First-principles data

Within r²SCAN, BaLi2P2 [I4/mmm] is found to have a cell volume per atom of 20.0 A^3/atom. Co2Si2O7 [P-31m] was studied in r²SCAN, where its modulus of elasticity in shear equals 84 GPa and its Young's modulus equals 220 GPa. Within r²SCAN, GaLiSi2N4 [I-4] is found to have a cell volume per atom of 9.8 A^3/atom. SnNa2Ge2O7 [P-1] was studied in r²SCAN, where its magnetization M equals 0.00 μ_B/atom. Fe2MgF6 [P1] was studied in r2SCAN+U, where its magnetization M equals 0.44 μ_B/atom. Within r²SCAN, Al3CoGd2 [P63/mmc] is found to have a modulus of elasticity in shear of 57 GPa and a Young's modulus of 139 GPa. CaSr3S4 [R-3m] was studied in r2SCAN+rVV10, where its magnetization M equals 0.00 μ_B/atom. UScO4 [R-3m] was studied in GGA-PBEsol, where its volumetric mass density equals 8.34 g/cm3 and its DOS at E_F equals 0.50 per eV per atom. Within r2SCAN+U, Al2MnSiO6 [C2] is found to have a maximum atomic magnetic moment μ_max of 4.16 Bohr magnetons, a saturation magnetization of 0.00 T and a magnetic energy difference ΔE = E_other − E_FM (lowest-energy other order) of -38 meV per magnetic atom. Ni8Li [I4/mmm] (transition: Curie) was studied in PBE force theorem, where its Curie-Weiss temperature Θ_CW from force-theorem exchange parameters equals 358 K, its magnon bandwidth from the magnetic force theorem equals 428 meV and its spin-wave stiffness constant (magnetic force theorem) equals 536 meV Å². AuTlS2 [P2/c] was studied in r2SCAN+rVV10, where its magnetization M equals 0.00 μ_B/atom. YC6Te [P3m1] was studied in r2SCAN+rVV10, where its volumetric mass density equals 4.05 g/cm3, its decomposition energy (negative if stable) equals 93 meV per atom, its atomisation energy per atom equals 6.96 eV per atom and its DOS at E_F equals 0.24 per eV per atom. θ-TaN [P-6m2] (compare: structure) was studied in BEEF-vdW, where its formation energy calculated with the BEEF-vdW functional equals -1.058 eV per atom, its BEEF-vdW ensemble standard deviation of the formation energy equals 0.205 eV per atom, its BEEF-vdW error estimate for the energy above the trial's reported lower-lying structure equals 21 meV per atom and its fraction of the ensemble placing it below the lower-energy structure in its trial report equals 13 %. Experiment gives TaN (phase not stated) a formation enthalpy of -58.2 kcal/mol (298 K). U2PS [C2/c] was studied in r²SCAN, where its heat of formation equals -1.58 eV per atom. BiSb3O8 [C2] was studied in r2SCAN+rVV10, where its magnetization M equals 0.00 μ_B/atom. Within r²SCAN, Th4C2Cl5 [Immm] is found to have a volumetric mass density of 7.38 g/cm3, a decomposition energy (negative if stable) of 151 meV per atom, an atomisation energy per atom of 5.74 eV per atom and a DOS at E_F of 0.54 per eV per atom. Within r²SCAN, AlOs [P4/nmm] is found to have a cell volume per atom of 13.9 A^3/atom. Within r2SCAN+U, V3Li3O8 [R-3m] is found to have a magnetization M of 0.14 μ_B/atom. Zr2U2C3N [R-3m] was studied in r²SCAN (remark: the magnetic order is undecided), where its magnetization M equals 0.07 μ_B/atom. Within r2SCAN+rVV10, Be2BaP2 [I4/mmm] is found to have a volumetric mass density of 4.03 g/cm3, a decomposition energy (negative if stable) of -175 meV per atom and an atomisation energy per atom of 4.30 eV per atom. Lu2BaO4 [Cmcm] was studied in HSE, where its calculated energy band gap equals 4.41 eV. Within r2SCAN+U, CoF3 [I4/mmm] is found to have a volumetric mass density of 3.77 g/cm3 and a decomposition energy (negative if stable) of 17 meV per atom. When CoF3 (R-3c) is measured, the density is 3.89 g/cm³ (293 K). Within r²SCAN, AlScSi [Pnma] is found to have a K_0 of 102 GPa. Within r²SCAN, PbMg(CO3)2 [R-3] is found to have a volumetric mass density of 5.02 g/cm3, a decomposition energy (negative if stable) of -2 meV per atom and an atomisation energy per atom of 5.53 eV per atom. FeK3O3 [C2/m] was studied in r²SCAN, where its calculated smallest valence-to-conduction band separation at the same k-point equals 2.14 eV. Within r²SCAN, TiSrBaO4 [Cmcm] is found to have a volumetric mass density of 4.60 g/cm3 and an atomisation energy per atom of 6.12 eV per atom. RbZn2BO3F2 [R32] was studied in r2SCAN+rVV10, where its K_0 equals 40 GPa. Within DD-r2SCANH, TiP2S6 [Fdd2] is found to have a calculated energy band gap of 2.80 eV. Within GGA-PBE, UPt2Sn [P63/mmc] is found to have a magnetization M of 0.00 μ_B/atom. C14 Laves phase Mg2Ba was studied in r²SCAN, where its cell volume per atom equals 33.9 A^3/atom. When it is measured, the volume is 34.04 Å³/atom (293 K, diffraction). Within GGA-PBE, Fe3Ti3Si2B [P-62m] is found to have a maximum atomic magnetic moment μ_max of 0.83 Bohr magnetons, a saturation magnetization of 0.00 T, a magnitude of the spin polarization at the Fermi level of 0.0 % and a magnetic energy difference ΔE = E_other − E_FM (lowest-energy other order) of -22 meV per magnetic atom. alpha-CrF4 [P42/mnm] was studied in r2SCAN+U, where its volumetric mass density equals 3.33 g/cm3 and its decomposition energy (negative if stable) equals 6 meV per atom. In the lab, CrF4 (amorphous) shows a density of 2.89 g/cm³.